Computed values

When ScAlN2 in C2/m (uniaxial ε_[100] = +2%, ε⊥ = 0) is calculated with GGA-PBEsol, the theoretical band gap is 0.65 eV. We ran HSE06+D3(BJ) on Sb2SSe2 in C2/m and found that its theoretical band gap is 0.38 eV. Experimentally, Sb2SSe2 (alloy, Pnma) has a band gap of 1.25 eV (nanostructure, optical absorption). When Ba2SrCaS4 in P2/m is calculated with HSE, the theoretical band gap is 3.13 eV. We ran RS-DDH on CsKAuSb in P2_1/m (at 2 gigapascals) and found that its theoretical band gap is 1.47 eV. When Ir2Ag in I4/mmm is calculated with LDA, the theoretical band gap is 0.00 eV. When Pb5S2Se3 in I4/mmm (biaxially strained by +3% in the (001) plane) is calculated with HSE, the theoretical band gap is 0.93 eV. We ran rVV10 on hexagonal BN and found that its theoretical band gap is 4.15 eV. Measurements on it find a band gap of 5.97 eV (hexagonal, single crystal). We ran r2SCAN+rVV10 on Mn3Sn in Fm-3m (remark: not the ground state) and found that its theoretical band gap is 0.00 eV. In the lab, Mn3Sn (P63/mmc) shows a band gap of 0 eV (a metal, no gap).